Computed values

Within MACE-MPA-0 (machine-learned potential), Ti$_7$PdSi$_8$ (Pm, monoclinic) (remark: without LO-TO splitting) is found to have an ω$_{max}$(Γ) of 391 cm⁻¹.

HCdOBr (P6$_3$mc, hexagonal) (on the lattice of HCdOCl) was studied in DFT-PBE (remark: without LO-TO splitting), where its ω$_{max}$(Γ) equals 3605 cm⁻¹.

TiO$_2$ (Fd$\bar{3}$m, cubic) (-0.8% uniaxial strain along [001]) was studied in DFT-PBE (remark: without LO-TO splitting), where its ω$_{max}$(Γ) equals 971 cm⁻¹. When unstrained TiO2 (rutile, P42/mnm) is measured, the highest zone-centre phonon is 826 cm⁻¹ (Raman).

Within PET-OMat-S (machine-learned potential), Ge$_4$C (C2/m, monoclinic) (remark: without LO-TO splitting) is found to have an ω$_{max}$(Γ) of 619 cm⁻¹.

Within PET-OMat-S+D3(BJ) (machine-learned potential), ordered Mg$_{0.25}$Zn$_{0.75}$O (I$\bar{4}$2m, tetragonal) (-3% biaxial strain in the (100) plane) (remark: without LO-TO splitting) is found to have an ω$_{max}$(Γ) of 556 cm⁻¹.

Pb$_3$Ti$_2$SnO$_9$ (Cm, monoclinic) was studied in DFT-PBE (remark: without LO-TO splitting), where its ω$_{max}$(Γ) equals 797 cm⁻¹.

Within DFT (LDA), Pb2AsI (Amm2) (remark: without LO-TO splitting) is found to have an ω$_{max}$(Γ) of 189 cm⁻¹.

CuAu-ordered InGaSb2 (P-4m2) was studied in MACE-MPA-0 (machine-learned potential) (remark: without LO-TO splitting), where its ω$_{max}$(Γ) equals 192 cm⁻¹.

SnSb (P6/mmm) (at 6 GPa) was studied in DFT (LDA) (remark: without LO-TO splitting), where its ω$_{max}$(Γ) equals 164 cm⁻¹.

Ce2ZrO6 (P-3m1) was studied in DFT-PBE (remark: without LO-TO splitting), where its ω$_{max}$(Γ) equals 544 cm⁻¹.

Within PET-OMat-S (machine-learned potential), La$_2$RuAlO$_6$ (P4/mmm, tetragonal) (remark: without LO-TO splitting) is found to have an ω$_{max}$(Γ) of 725 cm⁻¹.

InN (+3.6% shear strain between [0001] and [1-100]) was studied in PET-OMat-S+D3(BJ) (machine-learned potential) (remark: without LO-TO splitting), where its ω$_{max}$(Γ) equals 553 cm⁻¹. As measured, InN (F-43m) has a highest zone-centre phonon of 457 cm⁻¹ (film, Raman scattering).

Within DFT-PBE, α-PbF$_2$ (remark: without LO-TO splitting) is found to have an ω$_{max}$(Γ) of 337 cm⁻¹. As measured, PbF2 (Fm-3m) has a highest zone-centre phonon of 257 cm⁻¹ (300 K, Raman scattering).

Within PET-MAD-S 1.6 (machine-learned potential), CaMgNCl (I-4m2) (remark: without LO-TO splitting) is found to have an ω$_{max}$(Γ) of 605 cm⁻¹.

PtS$_2$ (P$\bar{3}$m1, trigonal) (+1% biaxial strain in the (0001) plane) was studied in MACE-MPA-0+D3(BJ) (machine-learned potential) (remark: without LO-TO splitting), where its ω$_{max}$(Γ) equals 320 cm⁻¹. When PtS2 (P-3m1) is measured, the highest zone-centre phonon is 343 cm⁻¹ (film, Raman).

Sc$_2$Ge$_2$Te$_5$ (P$\bar{3}$m1, trigonal) was studied in DFT (LDA) (remark: without LO-TO splitting), where its ω$_{max}$(Γ) equals 248 cm⁻¹.

Mg$_3$CdZn$_2$O$_6$ (Cm, monoclinic) was studied in SevenNet-0 (machine-learned potential) (remark: without LO-TO splitting), where its ω$_{max}$(Γ) equals 558 cm⁻¹.

A 2D sheet of TlBr (+3.2% biaxial strain in its plane) was studied in PET-OMAD-S (machine-learned potential) (remark: without LO-TO splitting), where its ω$_{max}$(Γ) equals 115 cm⁻¹.

LaPt$_2$GeAs (Pmm2, orthorhombic) was studied in PET-MAD-S 1.6 (machine-learned potential) (remark: without LO-TO splitting), where its ω$_{max}$(Γ) equals 217 cm⁻¹.

Within DFT-PBE, In2PAs (P3m1) (remark: without LO-TO splitting) is found to have an ω$_{max}$(Γ) of 288 cm⁻¹.

Within PET-OMat-S (machine-learned potential), CoSi (Pm$\bar{3}$m, cubic) (on the lattice of RuSi) (remark: without LO-TO splitting) is found to have an ω$_{max}$(Γ) of 149 cm⁻¹. Experimentally, unstrained CoSi (B20 cubic, P213) has a highest zone-centre phonon of 423.4 cm⁻¹ (single crystal, 40 K, inelastic neutron scattering).

YAlO$_3$ (R$\bar{3}$c, rhombohedral) was studied in DFT (LDA) (remark: without LO-TO splitting), where its ω$_{max}$(Γ) equals 790 cm⁻¹.

Within DFT-PBE, CsCl-type CoAl (+1.5% uniaxial strain along [111]) (remark: without LO-TO splitting) is found to have an ω$_{max}$(Γ) of 337 cm⁻¹.

SrTiO$_3$ (P4mm, tetragonal) (+0.8% biaxial strain in the (001) plane) was studied in MACE-MPA-0 (machine-learned potential) (remark: without LO-TO splitting), where its ω$_{max}$(Γ) equals 539 cm⁻¹. In experiments on unstrained SrTiO3 (cubic perovskite, Pm-3m), the highest zone-centre phonon is 546.1 cm⁻¹ (single crystal, 300 K, FTIR reflectivity).